1. Mo₃NbTi₂ [R-3m]: HSE06 cell volume per atom 17.0 Å^3/atom
2. Ga₂TaZr₃ [P-3m1]: PBEsol cell volume per atom 18.6 Å^3/atom
3. ZnAs₂ [P-3m1]: SCAN+rVV10 cell volume per atom 18.3 Å^3/atom [lab value: ZnAs2 (P21/c): volume 23.29 Å³/atom (diffraction)]
4. CdPb₆STe₆ [R3m], biaxial ε∥ = +0.5%, (0001) plane: PET-MAD-S 1.6 (machine-learned potential) E_strained − E_unstrained 0.324 meV/atom, average in-plane stress (σxx + σyy)/2 (tensile > 0) 0.300 GPa
5. ordered Sn₀.₂₅Ge₀.₇₅Se₀.₇₅Te₀.₂₅ [Pm], biaxial ε∥ = +1.2%, (001) plane: r²SCAN CBM effective mass 0.26 m_0
6. Zn₂Ba₄PNAs₂ [Pm], -1.5% (001) biaxial strain, out-of-plane dimension fixed: GW (G0W0@HSE06) (remark: doubtful: the step to a band edge, which was taken from another method's bands, may not hold here) calculated band-gap energy 1.19 eV
7. Co₄MoTa [P-3m1]: PET-OMat-S (machine-learned potential) formation enthalpy -0.11 eV per atom
8. FeTlSe₂ [C2/m], uniaxial strain ∥ [010]: -3%: PBEsol (remark: not the ground state; doubtful) DOS near EF (about ±0.2 eV) 0.665 states/eV per atom, E_strained − E_unstrained 6.749 meV/atom, longitudinal stress in uniaxial tension (+) or compression (−) -3.071 GPa
9. ZrGeO₄ [R-3m], in the ZrTiO₄ lattice: r²SCANh calculated smallest direct gap 2.943 eV
10. GaCd₂AgS₄ [Pmn2₁], uniaxial strain ∥ [001]: -1.2%: PBEsol CBM effective mass 0.13 m_0
11. TaZr₄C₄ [I4/m]: r²SCAN mass per unit volume 7.808 g cm⁻³, mean nearest-neighbor separation 2.212 Å, unit-cell edge length a 7.299 Å, c-axis length 4.741 Å, Ta-site bond length averaged over the 4 nearest neighbours 2.228 Å
12. C15 V₂Ta: SCAN (remark: doubtful: it includes the strain energy of another functional's geometry) formation enthalpy -0.10 eV per atom
13. RuPt3 [P4/nmm], at 10 GPa: PBEsol+DMFT maximum long-time d-shell magnetic moment in the paramagnetic phase 0.133 μB, instantaneous d-shell moment (maximum over sites) 1.595 μB, quasiparticle mass enhancement 1/Z 1.046
14. GaLiK₂F₆ [Fm-3m], under 5 GPa pressure: HSE06 CBM effective mass 0.65 m_0
15. LaAlP2O6 [R-3m], at 5 GPa: r²SCAN+D4 calculated smallest direct gap 3.450 eV
16. InCo₆Sb [P4/mmm]: PBEsol (remark: without LO-TO splitting) maximum zone-center phonon frequency (no LO-TO splitting) 258 cm⁻¹
17. HfTi₃CN₃ [P4/mmm]: OFR2 DOS near EF (about ±0.2 eV) 0.388 states/eV per atom
18. As₂S₂Se [R-3m]: r²SCAN+D3(BJ) bulk elastic modulus 42 GPa
19. Hf₅Sb₄ [I4/m]: HSE06 DOS near EF (about ±0.2 eV) 0.681 states/eV per atom
20. HfHg₃Se₂Br₆ [P2₁/c], strained +3.38% in shear between [100] and [010]: r²SCAN (remark: doubtful) direction-averaged hole mass mh (harmonic mean) 1.736 m_0
21. In2Ga2Te3Se3 [Cm]: PBEsol+D3 cell volume per atom 28.1 Å^3/atom
22. TiMnIrSn [F-43m]: MACE-MPA-0 (machine-learned potential) longitudinal wave velocity of the polycrystalline aggregate 4.279 km s⁻¹, transverse acoustic velocity vT in polycrystalline form 2.019 km s⁻¹, Debye temperature (elastic) 270.6 K
23. Sb₂O₂Se [Immm], under 2 GPa pressure: optB88-vdW DOS near EF (about ±0.2 eV) 0.074 states/eV per atom
24. In3Se4 [R-3m], at 2 GPa: BEEF-vdW cell volume per atom 25.7 Å^3/atom
25. ordered NaBa₀.₅Sr₀.₅BO₃ [Cm], biaxial ε∥ = +2%, (100) plane: PBEsol (remark: doubtful: two programs disagree under PBEsol) direction-averaged hole mass mh (harmonic mean) 2.614 m_0
26. ordered Mg₀.₅Zn₀.₅S [Pmc2₁], uniaxial strain ∥ [010]: -3.6%: PBEsol+D3(BJ) CBM effective mass 0.21 m_0
27. ZrScGa4 [P6/mmm]: LDA formation enthalpy -0.60 eV per atom
28. HgLiFrSe₂ [I-4m2]: r²SCAN direction-averaged hole mass mh (harmonic mean) 0.437 m_0, optical transition energy (median) 5.302 eV
29. V5CoSi2 [P-4m2], +1.2% uniaxial strain along [110]: r²SCAN DOS near EF (about ±0.2 eV) 0.727 states/eV per atom, E_strained − E_unstrained 1.713 meV/atom, longitudinal stress in uniaxial tension (+) or compression (−) 3.802 GPa
30. Re3Pb [P4mm]: MACE-MPA-0 (machine-learned potential) formation enthalpy 1.06 eV per atom
31. Pb₃F₄Br₂ [P-3m1]: SevenNet-l3i5 (machine-learned potential) frequency of the lowest Γ-point optical mode (negative values denote imaginary frequencies) 23.70 cm⁻¹
32. BaP₂HfO₆ [R-3]: PBEsol bulk elastic modulus 68 GPa